Compound  Space group  observed  Theory  Result
Mg5Pt  Pmma  -  DFT-r2SCAN  D(EF) 0.45 per eV per atom
InBr3 (indium tribromide)  C2/m  volume = 30.33 Å³/atom (diffraction)  r²SCAN+rVV10  V/N 30.9 Å3/atom
Ga2LaNi4Sc  P-6m2  -  DFT-r2SCAN  V/N 16.1 Å3/atom
AlCu2Se4Zn  I-42m  -  DFT-r2SCAN  compression modulus 70 GPa
ordered ZrW0.5Mo1.5  R-3m  -  DFT-r2SCAN  formation enthalpy -0.13 eV atom⁻¹
BaPtCuAl  R3m  -  DFT-r2SCAN  D(EF) 0.59 per eV per atom
CaZn3Al  I4mm  -  DFT-r2SCAN  real permittivity ε′ at 633 nm -8.6; imaginary part of the dielectric function at 633 nm 12
Ir6V7  R-3m  -  DFT-r2SCAN  formation enthalpy -0.34 eV atom⁻¹